Computed values

* silver(II) hexafluoroantimonate (AgSb2F12) (P-1): rVV10 atomic volume 14 Å³ per atom; vs measured: volume = 14.65 Å³/atom (diffraction)
* W5Al2C3 (R-3m): r2SCAN meta-GGA atomic volume 13 Å³ per atom
* niobium monoselenide (NbSe) (P-6m2): DFT (PBEsol) atomic volume 17 Å³ per atom
* EuSrTi2O6 (I-42m), (001)-plane biaxial strain: +0.75%: DFT (PBEsol) atomic volume 12 Å³ per atom
* Ti2SnSe6 (C2/m): rev-vdW-DF2 atomic volume 24 Å³ per atom
* Rh2NiCu5 (C2/m): DFT (PBEsol) atomic volume 12 Å³ per atom
* BiAsTe (Pnma): r2SCAN meta-GGA atomic volume 32 Å³ per atom
* CrB-type LaGa (Cmcm): r2SCAN meta-GGA atomic volume 28 Å³ per atom
* C16H6F4N2O2 (P21/c), at 6 GPa: r²SCAN+D3(BJ) atomic volume 8 Å³ per atom; vs measured: C16H6F4N2O2 (P21/c) at ambient pressure: volume = 10.29 Å³/atom (100 K, diffraction)
* Ba6Au3Sb2As (C2/c): PET-OMat-S (machine-learned potential) atomic volume 35 Å³ per atom
* CS14 (R-3m), at 0.5 GPa: DFT-LDA atomic volume 21 Å³ per atom; vs measured: CS14 (R-3m) at ambient pressure: volume = 25.30 Å³/atom (diffraction)
* dry ice (carbon dioxide), at 2 GPa: r²SCAN+D4 atomic volume 12 Å³ per atom; vs measured: CO2 (Pa-3) at ambient pressure: volume = 14.82 Å³/atom (150 K, diffraction)
* LiBSe2 (I-42d): MS0 atomic volume 18 Å³ per atom
* Mg2CrTaN4 (P2/m), uniaxial strain ε = +0.75% along [100]: SevenNet-0 (machine-learned potential) atomic volume 10 Å³ per atom
* Ag7Ni2Sn2Sb (P-3m1), at 12 GPa: PET-OMat-S (machine-learned potential) atomic volume 16 Å³ per atom
* Ga5Al2P4Sb3 (R3m): r2SCAN meta-GGA atomic volume 24 Å³ per atom